Computed values

In the lab, Fe3Ga (Pm-3m) shows a volume of 12.67 Å³/atom (diffraction).
Task: estimate the HSE result for L12 Fe3Ga [Pm-3m].
Answer: volume 12.7 Å³/atom

Q: What does r2SCAN+SOC give for Ge4Si3Sn [P-43m]?
A: The volume is 23.0 Å³/atom.